Computed values

At the MACE-MPA-0 (machine-learned potential) level, BaRh2O6 (space group P-31m) shows an average volume per atom of 15.6 Å^3/atom.
Measurements on unstrained SiP (Cmc21) find a volume of 20.64 Å³/atom (293 K, diffraction). According to SevenNet-l3i5+D3(BJ) (machine-learned potential), SiP (silicon phosphide) (space group R3m) (under uniaxial strain of +1% in the [1-100] direction) has an average volume per atom of 19.7 Å^3/atom.
According to MACE-MPA-0 (machine-learned potential), FePt2Ni (space group P4/mmm) has an average volume per atom of 13.8 Å^3/atom.
At the mBEEF level, Au3CuCl4 (space group I-42m) shows an average volume per atom of 25.1 Å^3/atom.